crystal	space group	system	functional	remark	result	experimental value
hexagonal Nb2ZnC	P63/mmc	-1% isotropic strain within the (10-10) plane	r2SCAN+rVV10	-	cell volume per atom 14.2 Å3/atom	-
tetragonal MgAg2Cu	I4/mmm	+2.4% biaxial strain in (110), no Poisson relaxation	vdW-DF3-opt1	-	N(E) within ~0.2 eV of EF 0.300 states/eV per atom; avg. Fermi velocity vF 12.14 10⁵ m/s; strain energy 10.16 meV atom⁻¹; average in-plane normal stress (+ tensile, − compressive) 4.677 GPa	-
tetragonal MgLaNiSi2	I-4m2	at the lattice parameters of MgLaPdSi2	LDA	-	N(E) within ~0.2 eV of EF 0.293 states/eV per atom	-
orthorhombic Ir2RhAl3	Cmmm	-	HSE06	-	cell volume per atom 13.2 Å3/atom	-
δ-Al3Ni2	-	ε_[11-20] = -1%, uniaxial	PBEsol+DMFT	-	max. long-lived d moment (PM state) 0.030 Bohr magnetons; max. instantaneous d moment 0.936 Bohr magnetons; m*/m_band 1.099	-
tetragonal Li2RaPbSe4	I-42m	-	PBEsol	-	electron effective mass m* 0.38 mₑ	-
tetragonal Zn2GeTe4	I-42m	ε_[100] = +0.75%, uniaxial	PBEsol	-	calculated minimum direct energy gap 0.734 eV	-
TiNbC	Cm	-	r2SCAN	-	average distance between Nb and its 3 nearest neighbours 2.177 Å; average distance between Ti and its 3 nearest neighbours 2.140 Å	-
K4Na2Li2Te3Se	Fmm2	-	r2SCAN	-	electron effective mass m* 0.26 mₑ	-
hexagonal LaIrZn	P-6m2	-	r2SCAN	-	lowest zone-center optical phonon frequency (negative if imaginary) 60.82 1/cm	-
orthorhombic Ga2Al2Sb3P7	Imm2	-	PBEsol	-	N(E) within ~0.4 eV of EF 0.280 states/eV per atom	-
orthorhombic Cd2ThS4	Cmmm	-	r2SCAN+D3(BJ)-ATM	-	cell volume per atom 24.0 Å3/atom	-
trigonal ZrTi4HfN6	P3m1	-	HSE12	-	cell volume per atom 10.1 Å3/atom	-
hexagonal Sr2NiCuSb2	P-6m2	-2.4% isotropic strain within the (0001) plane	LDA	-	cell volume per atom 23.3 Å3/atom	-
tetragonal CaPtNiSi2	I-4m2	-	optPBE-vdW	-	heat of formation -0.75 eV per atom	-
orthorhombic ordered Si0.5Ge0.5	Amm2	under +3% shear between [100] and [001]	HSE06	-	calculated E_gap 0.82 eV	Si0.5Ge0.5 (alloy, amorphous): optical gap 1.43 eV (film, hydrogenated a-Si,Ge:H, about 50 at.% Ge, magnetron sputtered, Tauc plot)
orthorhombic Ga3AlP2As2	Pmm2	1.5 GPa	r2SCAN	-	largest Ga–ligand distance in the first coordination shell 2.424 Å; volume change -1.772 %	-
rhombohedral Na2SiSeO6	R3	+2.25% isotropic strain within the (11-20) plane	r2SCAN0	-	calculated E_gap 6.35 eV	-
1T-niobium ditelluride	-	-	r2SCAN+D3(BJ)	-	cell volume per atom 26.9 Å3/atom	NbTe2 (C2/m): volume 26.20 Å³/atom (diffraction)
KCdSb	P63/mmc	-	PBEsol	-	lowest zone-center optical phonon frequency (negative if imaginary) 21.89 1/cm	-
tetragonal YFeSi	P4/nmm	-	HSE06	-	heat of formation -0.29 eV per atom	-
rhombohedral InGa2	R-3m	-	r2SCAN	-	resistivity ρ at 300 K 16.2 μΩ-cm	-
orthorhombic AlBNP	Pmm2	ε_[001] = -2.4%, uniaxial	LDA	-	N(E) within ~0.2 eV of EF 0.151 states/eV per atom; avg. Fermi velocity vF 9.187 10⁵ m/s; strain energy 4.053 meV atom⁻¹; uniaxial stress σ (positive in tension) -4.580 GPa	-
trigonal BaInAlGe2	P3m1	-	HSE06	-	heat of formation -0.39 eV per atom	-
LaMoN2	P4/mmm	-	PET-OMat-S (machine-learned potential)	-	cell volume per atom 14.4 Å3/atom	-
rhombohedral SrPdH2	R-3m	-	vdW-DF-cx	-	lowest zone-center optical phonon frequency (negative if imaginary) 99.21 1/cm	-
Zn7Se4S2Te	Cm	-	PBEsol	-	cell volume per atom 22.1 Å3/atom	-
hexagonal MgZr3	P63/mmc	-	r2SCAN	doubtful	resistivity ρ at 300 K 128.3 μΩ-cm	-
B5P2As2Sb	R3m	-	MACE-MPA-0 (machine-learned potential)	without LO-TO splitting	highest Γ-point phonon frequency 596 1/cm	-
CsKNaAs	P-3m1	on the lattice of CsKNaP	r2SCAN	-	lowest zone-center optical phonon frequency (negative if imaginary) 40.89 1/cm	-
orthorhombic MgCdZn4Se6	Pmm2	-	PBEsol	-	lowest zone-center optical phonon frequency (negative if imaginary) 35.17 1/cm	-
tetragonal Cu6TaVTe8	P-4m2	-	PBEsol	-	C13 20.84 GPa; C33 66.00 GPa; C44 22.21 GPa; ν (Hill average) 0.242; longitudinal wave speed cL in a polycrystal 3.101 km/s; transverse elastic wave velocity in the polycrystal 1.808 km/s	-